Calculated properties

[CAM-B3LYP] X2-yttrium monosilicate in C2/c, (010) biaxial strain, ε = +0.5%: calculated direct gap E_g,dir = 9.660 eV [experimental value: unstrained Y2SiO5 (C2/c): optical gap 6.69 eV (8 K)]
[HSE06] silicon dioxide in I4_1/amd, +1% [100] uniaxial strain, lateral dimensions fixed: calculated direct gap E_g,dir = 7.443 eV [experimental value: unstrained SiO2 (P42/mnm): optical gap 8.75 eV (single crystal, 290 K, optical absorption threshold)]
[HSE06] Cl4Li2Mg in Cmmm: calculated direct gap E_g,dir = 7.317 eV
[rev-vdW-DF2] hafnium orthosilicate in I4_1/amd, (001) biaxial strain, ε = +0.5%: calculated direct gap E_g,dir = 5.735 eV
[MS-PBEl] KNbO6Ti2 in C2/m: calculated direct gap E_g,dir = 0.774 eV
[HSE06+D3(BJ)] boron monosulfide in P-3m1: calculated direct gap E_g,dir = 4.333 eV, median photon energy hν for optical transitions = 8.392 eV
[r2SCAN0] Cd2Al2Se3Te2 in P-3m1, -3% biaxial strain in the (0001) plane: calculated direct gap E_g,dir = 2.730 eV
[evGW0@r2SCAN] potassium hexafluorophosphate in R-3, +5.4% shear deformation between [0001] and [11-20]: calculated direct gap E_g,dir = 13.18 eV
[HSE06] GaO8Pb4Ta in Cmmm: calculated direct gap E_g,dir = 2.695 eV, median photon energy hν for optical transitions = 6.618 eV
[SCAN] GeSbScSe4 in R3m, (0001) biaxial strain, ε = +1.6%: calculated direct gap E_g,dir = 0.287 eV
[HSE06] SnHgZn2S4 in I-42m, -3% biaxial strain in the (001) plane, other dimensions held: calculated direct gap E_g,dir = 2.197 eV, directionally averaged hole effective mass (harmonic mean) = 1.380 m_0, E_strain = 17.74 meV/atom, average in-plane stress (tensile positive) = -3.984 GPa
[HSE06+D3(BJ)] C2H6N10S2 in P-1, pressurized to 4.5 GPa (remark: doubtful: the cell isn't fully relaxed): calculated direct gap E_g,dir = 3.081 eV
[DD-r2SCANH] Cl3Si in R-3, +1.5% shear deformation between [1-100] and [11-20]: calculated direct gap E_g,dir = 8.726 eV
[HSE06] BaO6Pt2Sr in P3m1: calculated direct gap E_g,dir = 3.734 eV
[HSEsol] Br4CsCu2Tl in I222 (remark: doubtful: this method may have relaxed the cell to another structure than the given one): calculated direct gap E_g,dir = 4.085 eV, directionally averaged hole effective mass (harmonic mean) = 1.569 m_0
[HSE06] HfS8SnTi2 in P3m1: calculated direct gap E_g,dir = 1.400 eV
[HSE12] Al2O7Ti2 in C2/c, +2.25% [001] uniaxial strain, lateral dimensions fixed: calculated direct gap E_g,dir = 5.894 eV
[DD-RSH-CAM+SOC] O6ThTiZr in Cm, ε_[100] = +1.6%, uniaxial: calculated direct gap E_g,dir = 6.492 eV
[LDA] thallium(I) nitrite in P3_121, (0001) biaxial strain, ε = +2.4%: calculated direct gap E_g,dir = 1.732 eV
[HSE06] Pb2ZrTiO6 in P4/mmm: calculated direct gap E_g,dir = 2.885 eV, median photon energy hν for optical transitions = 7.099 eV
[r2SCAN] anatase titania, (001) biaxial strain, ε = -2%: calculated direct gap E_g,dir = 3.035 eV [experimental value: unstrained TiO2 (anatase, I41/amd): smallest direct gap 3.98 eV (experiment quoted from earlier work)]
[HSE06] Mg6S2SeTe3 in P3m1: calculated direct gap E_g,dir = 2.426 eV
[B3PW91] F4H2K3Sc in C2/m: calculated direct gap E_g,dir = 5.672 eV
[DD-RSH-CAM] CaSe in Pm-3m: calculated direct gap E_g,dir = 1.745 eV [experimental value: CaSe (Fm-3m): smallest direct gap 4.9 eV]